Calculated properties

Sn2Pb3Si3 (Cmm2), -0.5% biaxial strain in the (001) plane by HSE06 -> atomic volume 30.5 Å³/atom
ordered GeS0.2Se0.4Te0.4 (R3m) by r2SCAN -> atomic volume 24.8 Å³/atom
rutile SnO2 (P42/mnm), +1.5% biaxial strain in the (100) plane by r2SCAN -> atomic volume 12.3 Å³/atom [experiment: unstrained SnO2 (P42/mnm): volume = 11.91 Å³/atom (diffraction)]
LaAg4In2 (I4/mmm) by PBEsol -> atomic volume 20.6 Å³/atom
Pt2PdGa (P4/mmm) by HISS+SOC -> atomic volume 14.6 Å³/atom
SnPbGe7Si (Cm) by BLYP -> atomic volume 28.5 Å³/atom
BaCaIrAgN (Imma) by HISS+SOC -> atomic volume 22.6 Å³/atom
CoMn2Ni (P4/mmm) by LDA (remark: not the ground state; doubtful) -> atomic volume 9.9 Å³/atom
TiTaNb2Mo4 (R-3m) by PET-MAD-S 1.6 (machine-learned potential) -> atomic volume 16.7 Å³/atom
palmierite-type Sr3V2O8, -1.5% (10-10) biaxial strain by PET-MAD-S 1.6 (machine-learned potential) -> atomic volume 13.8 Å³/atom [experiment: unstrained Sr3V2O8 (R-3m): volume = 14.10 Å³/atom (diffraction)]
Cu2ZrP2 (P-3m1), +1.5% uniaxial strain along [0001] by PET-OMat-S (machine-learned potential) -> atomic volume 15.7 Å³/atom
YScAlN3 (P3m1), +1.6% strain applied along the [1-100] axis by PBEsol -> atomic volume 11.3 Å³/atom